DFT results

According to r2SCAN+U, CaMnGeO₄ (Pnma, No. 62) has a calculated E_gap of 2.45 eV.
According to r2SCAN+rVV10, GaGe2Sb (I-42d) has a volume of 25.7 Å3/atom.
At the r2SCAN meta-GGA level, LiV2N3 (C2/m) (remark: the magnetic order is undecided) shows a largest atomic magnetic moment of 0.33 Bohr magnetons, a magnetization of 0.10 T and a magnitude of the spin polarisation P at the Fermi energy of 7 %.
According to r2SCAN meta-GGA, the (010) facet of La₂Ir₅B₄ (Fmmm, No. 69) has a vacuum work function of 3.05 eV.
At the diffusion Monte Carlo on cohesion (with LDA's fixed nodes, against r2SCAN+rVV10) level, ZrP₂Se₆ (R3, No. 146) shows a cohesive energy correction ΔE_coh from diffusion quantum Monte Carlo of -0.16 eV atom⁻¹.
At the HSE06 hybrid DFT level, Si₂Se (Cmcm, No. 63) shows a calculated E_gap of 0.50 eV.
At the r2SCAN meta-GGA level, GePN3 (P21) shows a ΔHf of -0.28 eV atom⁻¹.
At the r2SCAN meta-GGA level, Zn₂ZrO₄ (P4₃22, No. 95) shows a K0 of 159 GPa.
At the G0W0 from r2SCAN, before the exciton level, scheelite hafnium germanate shows a calculated Eg (G0W0, no excitonic correction) of 6.86 eV.
At the r2SCAN+U level, NaCe(SO4)2·H2O (P32) shows a D_calc of 3.40 g/cm³ and a ΔE vs. competing phases of -8 meV atom⁻¹. As measured, NaCe(SO4)2(H2O) (P3121) has a density of 3.378 g/cm³ (single crystal, X-ray density, X-ray diffraction).
According to HSE06 hybrid DFT, ordered Mg₀.₅Zn₀.₅TiO₃ (R3, No. 146) has a HSE06 bulk modulus of 185.6 GPa, an elastic shear modulus μ at the HSE06 level of 80 GPa and an E (HSE06) of 210 GPa.
At the r2SCAN meta-GGA level, the (101̄0) facet of ZrMn₂ (P6₃/mmc, No. 194) shows a vacuum work function of 3.76 eV.
At the r2SCAN meta-GGA level, Gd₂Fe₂Br (P6₃/mmc, No. 194) shows a D_calc of 7.55 g/cm³, a ΔE vs. competing phases of 12 meV atom⁻¹, a cohesive energy per atom of 4.32 eV atom⁻¹ and an electronic DOS g(EF) of 0.32 per eV per atom.
According to r2SCAN meta-GGA, MgFeIr (Imma, No. 74) has a K0 of 149 GPa.
At the HSE06 hybrid DFT level, InAsS3 (Cmc21) shows a calculated lowest direct bandgap of 2.06 eV.
According to r2SCAN+U, perovskite TlCrO₃ has a largest atomic magnetic moment of 2.41 Bohr magnetons, a magnetization of 0.00 T and a lowest energy among non-FM spin configurations, referenced to FM of -21 meV per magnetic atom. When it is measured, the ordered moment is 2.46 μB (for Cr, at 1.5 K, by neutron diffraction, on a polycrystal).